Calculated properties

Nb<sub>2</sub>TlKO<sub>6</sub> (R3m) by HSE06 => computed band gap 2.3 eV
KNaAu2H6 (P4/m) by r2SCAN => computed band gap 2.5 eV
CsSbI<sub>4</sub> (Cmcm) by r2SCAN => computed band gap 0.6 eV
cesium metaarsenite (C2/c) by r2SCAN+rVV10 => computed band gap 3.1 eV
α-lanthanum sulfide by HSE06 => computed band gap 1.7 eV [observed: La2S3 (phase not stated): band gap 2.77 eV]
half-Heusler lithium zinc antimonide by HSE06 => computed band gap 1.4 eV
As2S3 (C2) by HSE06 => computed band gap 2.0 eV [observed: As2S3 (amorphous, glass): band gap 2.5 eV]
GeNCl (Pca2<sub>1</sub>) by HSE06 => computed band gap 4.8 eV
PbTlTe<sub>2</sub>Cl<sub>2</sub> (P4mm) by r2SCAN+rVV10 => computed band gap 0.0 eV
ZnSeO3 (Pnma) by HSE06 => computed band gap 5.2 eV
GaCuSr (P6<sub>3</sub>/mmc) by r2SCAN => computed band gap 0.0 eV
BiB3O6 (Pca21) by DD-r2SCANH with spin-orbit coupling => computed band gap 5.3 eV [observed: BiB3O6 (C2): band gap 4.55 eV (single crystal)]
BiCoTh (F-43m) by HSE06 => computed band gap 1.1 eV
NH4Cl3 (Pnma) by optB86b-vdW => computed band gap 2.6 eV
Ba3SiO (P63/mmc) by HSE06 => computed band gap 0.5 eV [observed: Ba3SiO (orthorhombic inverse perovskite, Pnma): band gap 0.62 eV (ceramic, 300 K, diffuse reflectance)]
ottemannite (tin sesquisulfide) by HSE06 => computed band gap 1.4 eV [observed: band gap 1.09 eV]